DFT results

crystal & space group & functional & result & expt. \\
\hline
FeSi-type OsSi & P2_13 & LAK & mean atomic volume 13.6 Å³ per atom & volume = 13.22 Å³/atom (diffraction) \\
CrB-type YSi & Cmcm & PET-OMATPES (a learned potential that was trained on r2SCAN), at its own relaxed structure and not DFT's & ΔEf -0.90 eV atom⁻¹ & formation enthalpy = -135 kJ/mol (298 K) \\
skutterudite CoAs3 & Im-3 & PBEsol & mean atomic volume 16.9 Å³ per atom & volume = 17.20 Å³/atom (diffraction) \\
InSb2Se4Br & C2/m & PBE & lattice parameter along the a axis 21.594 Å; cell parameter along the b axis 4.062 Å; lattice parameter c 12.548 Å; β angle 120.48 degrees & a = 20.772, b = 4.002, c = 11.939 Å (293 K, X-ray diffraction, on the paper's own axes) \\
η-TiNi3 & - & optB86b-vdW & lattice parameter along the a axis 5.066 Å; lattice parameter c 8.266 Å & a = 5.09, c = 8.29 Å (DO24) \\
tetragonal KN3 & - & r2SCAN+D3 & computed electronic band gap 4.70 eV & - \\
cubic Rb2TeBr6 & - & r2SCANh & lattice parameter along the a axis 10.858 Å & a = 10.713 Å (X-ray diffraction) \\
chalcopyrite MgSiP2 & - & PBEsol & lattice parameter along the a axis 5.734 Å; lattice parameter c 10.073 Å & a = 5.718 Å (chalcopyrite, 298 K) \\
B1 YbTe & - & vdW-DF-cx & isotropic modulus of rigidity 31.1 GPa; isotropic modulus of elasticity E 76.1 GPa; isotropic Poisson ratio ν 0.223; elastic stiffness coefficient c11 124 GPa; elastic stiffness coefficient c12 6.6 GPa; elastic stiffness coefficient c13 6.6 GPa & - \\
BiCuOSe & P4/nmm & r2SCAN+rVV10, corrected for spin-orbit coupling & ΔEf -0.66 eV atom⁻¹ & - \\
Cr2(SO4)3 & R-3 & B3LYP & lattice parameter along the a axis 8.272 Å; lattice parameter c 22.204 Å & a = 8.124, c = 21.944 Å (diffraction) \\
A-type Pr2O3 & P-3m1 & PET-OMat (a learned potential that was trained on PBE), at its own relaxed structure and not DFT's & ΔEf -3.29 eV atom⁻¹ & formation enthalpy = -1810 kJ/mol (powder, 298 K, solution calorimetry) \\